TlInP$_2$Se$_6$ [#2]; optB86b-vdW; E$_f$ -0.26 eV per atom
L12 UAl$_3$; r2SCAN+D4; spin contribution to the U magnetic moment 2.29 μB
tetragonal BaTiO$_3$ [#99]; GGA-PBE; E$_f$ -3.10 eV per atom [experiment: formation enthalpy -397.6 kcal/mol (298 K)]
B2 CoAl; vdW-DF-cx; magnetization M 0.00 μB/atom
EuO [#225]; optB88-vdW; spin contribution to the Eu magnetic moment 6.58 μB [experiment: ordered moment 6.9 μB (rock salt, for Eu)]
Ag$_2$In$_2$GeSe$_6$ [#9]; revPBE+D3; E$_f$ -0.30 eV per atom
zircon-type GdVO$_4$; HSE06+D3; E$_f$ -3.09 eV per atom
rutile GeO$_2$ [#136]; MS2; average volume per atom 9.3 Å^3/atom [experiment: volume 9.26 Å³/atom (diffraction)]
Hf2Au [I4/mmm]; BEEF-vdW; a 3.251 Å; unit-cell edge length c 11.784 Å [experiment: a = 3.231, c = 11.606 Å (C11b)]
GaSb-I; HSE06+D3; average volume per atom 27.7 Å^3/atom
Mg3Al2Si3O12 [Ia-3d]; LDA; a 11.349 Å [experiment: a = 11.459 Å (garnet, 298 K, X-ray diffraction)]
Heusler Co$_2$MnSi; vdW-DF-cx; average volume per atom 10.8 Å^3/atom [experiment: volume 11.09 Å³/atom (diffraction)]